Calculated properties

Calculations on ZrN (P63/mmc) with PBE yield a DOS near EF (about ±0.2 eV) of 0.273 states/eV per atom.
Calculations on Bi2Te (P-3m1, trigonal) (+1.5% biaxial strain in the (0001) plane, other dimensions held) with SevenNet-l3i5 (machine-learned potential) yield a strain-induced change in total energy of 4.073 meV per atom and an average of the two in-plane principal stresses (tension taken as positive) of 1.178 GPa.
Calculations on Ca2MnNbO6 (P4/mmm, tetragonal) with CHGNet 0.3.0 (machine-learned potential) yield a mean atomic volume of 12.7 A^3/atom.
Calculations on Sr2ZnN2 (I4/mmm, tetragonal) with optB88-vdW yield a calculated direct band gap of 0.769 eV.
With PBE, we obtain for Li9Ge4 (P63/mmc, hexagonal) (+1.2% uniaxial strain along [0001]) a DOS near EF (about ±0.4 eV) of 0.209 states/eV per atom, a strain-induced change in total energy of 0.837 meV per atom and a uniaxial stress (tension positive) of 1.257 GPa.
Calculations on ScGaN2 (P-3m1, trigonal) with HSE06 yield a calculated band gap of 1.58 eV.
Calculations on SrZrO3 (P4mm, tetragonal) with r²SCAN yield a calculated density of 5.252 g/cm3, a mean nearest-neighbor separation of 2.190 Å, a cell parameter a of 4.143 Å, a c-axis length of 4.180 Å and a mean distance d_avg of the 4 nearest atoms from the Sr site of 2.740 Å. Measurements on SrZrO3 (Pnma) find a density of 5.48 g/cm³.
With Tersoff (force field), we obtain for SiO2 (C2) a mean atomic volume of 18.6 A^3/atom. Experimentally, SiO2 (P3121) has a volume of 12.58 Å³/atom (diffraction).
With PBEsol, we obtain for SrZrZn4Sb4 (P2/m) (+3% biaxial strain in the (001) plane) a largest Sb–ligand distance in the first coordination shell of 3.170 Å.
With SevenNet-l3i5 (machine-learned potential), we obtain for cubic Laves phase ZrV2 (+1% biaxial strain in the (110) plane, other dimensions held) a strain-induced change in total energy of 2.765 meV per atom and an average of the two in-plane principal stresses (tension taken as positive) of 2.595 GPa.
Calculations on Si3Ge2 (R-3m, rhombohedral) with rVV10 yield a DOS near EF (about ±0.2 eV) of 0.429 states/eV per atom.
Calculations on LaZrC4 (P-1) (on the lattice of CaZrC4) with PBEsol yield a total DOS at the Fermi energy of 0.285 states/eV per atom.